Simulation summary

Formula & Symmetry & System & Theory & Electron work function [eV] & lab value \\
\hline
SnCu$_{2}$Au(100) & Ama2 & 8.9 Å film & PW91 & 4.56 & - \\
CaMnSi & P4/nmm & (100) surface, 3.9 Å film & GGA-PBE & 2.70 & - \\
pyrite PdSe$_{2}$(100) & - & 12.4 Å film & GGA-PBEsol & 4.91 & PdSe2 (puckered pentagonal layered, Pbca): work function 4.88 eV (film, 20 layers, Kelvin probe force microscopy) \\
ZrWSi$_{2}$(010) & Pmc2$_{1}$ & 5.0 Å film & optB88-vdW & 4.09 & - \\
PbMg$_{5}$(10$\bar{1}$0) & P$\bar{6}$2m & 9.6 Å film & GGA-PBEsol & 3.52 & - \\
ordered Hf$_{0.5}$Zr$_{0.5}$N(11$\bar{2}$0) & P$\bar{6}$m2 & 6.3 Å film & optB88-vdW & 4.00 & - \\
PtSc$_{2}$Li(110) & Fm$\bar{3}$m & 4.6 Å film & LDA & 3.57 & - \\
TaNbN2 & P-6m2 & (11-20) surface, 7.4 Å film & GGA-PBE & 4.25 & - \\
SnMg$_{2}$Li(010) & Cm & 6.7 Å film & LDA & 4.19 & - \\
NbAlN$_{2}$(11$\bar{2}$0) & R$\bar{3}$m & 8.6 Å film & LDA & 3.85 & - \\
CoTa$_{2}$(101) & I4/mcm & 9.7 Å film & GGA-PBE & 4.28 & - \\
NaAlSi & - & (100) film, about 8 Å thick, with Sn for the outermost Al & LDA & 3.83 & - \\
Zr$_{3}$CN$_{2}$(010) & Immm & 9.2 Å film & r²SCAN & 2.32 & - \\
NiAs-type NiTe(11$\bar{2}$0) & - & 4.0 Å film & GGA-PBEsol & 4.35 & - \\
Au$_{4}$Ti(001) & I4/m & 4.0 Å film & GGA-PBEsol & 5.06 & - \\
ZrSi2 & Cmcm & (001) surface, 7.3 Å film & GGA-PBEsol & 4.33 & ZrSi2 (Cmcm): work function 3.95 eV \\
ordered InP$_{0.5}$Sb$_{0.5}$(11$\bar{2}$0) & R$\bar{3}$m & 8.0 Å film & GGA-PBE & 4.11 & - \\
NbTi$_{2}$CN$_{2}$(001) & Immm & 9.1 Å film & GGA-PBEsol & 3.18 & - \\
TaSe$_{2}$ & - & nanosheet & r²SCAN & 5.53 & - \\
Rh(111) & - & 8.7 Å film & GGA-PBEsol & 5.31 & work function 5.4 eV (fcc, (111) face) \\
HfGe$_{2}$(001) & Cmcm & 3.8 Å film & GGA-PBEsol & 4.44 & - \\
RuCu2 & I4/mmm & (001) surface, 11.6 Å film & GGA-PBEsol & 4.83 & - \\
Ni$_{2}$PtSi$_{6}$(11$\bar{2}$0) & P$\bar{3}$m1 & 3.9 Å film & r²SCAN & 4.60 & - \\
orthorhombic InS(010) & - & 5.3 Å film & GGA-PBE & 4.51 & - \\
PdNiSi2 & Pmn21 & (100) surface, 8.5 Å film & GGA-PBEsol & 4.80 & - \\
Ni$_{2}$Co$_{3}$(001) & C2/m & 11.6 Å film & r²SCAN & 4.39 & - \\
trigonal Te(10$\bar{1}$1) & - & 11.6 Å film & GGA-PBE & 4.56 & Te (P3121): work function 4.8 eV (photoelectric) \\
cubic ZrC(001) & - & 9.3 Å film & rVV10 & 4.09 & ZrC (Fm-3m): work function 3.8 eV \\
AgSe & - & (110)-oriented film, about 10 Å thick, with Br for the outermost Se & GGA-PBE & 5.82 & - \\
B1 HfN(110) & - & 4.8 Å film & GGA-PBEsol & 3.70 & HfN (Fm-3m): work function 3.7 eV \\
FeSb(11$\bar{2}$0) & P6$_{3}$/mmc & 4.0 Å film & GGA-PBE & 4.33 & - \\
Mo2Ni3P & P63/mmc & (10-10) surface, 12.2 Å film & LDA & 5.04 & - \\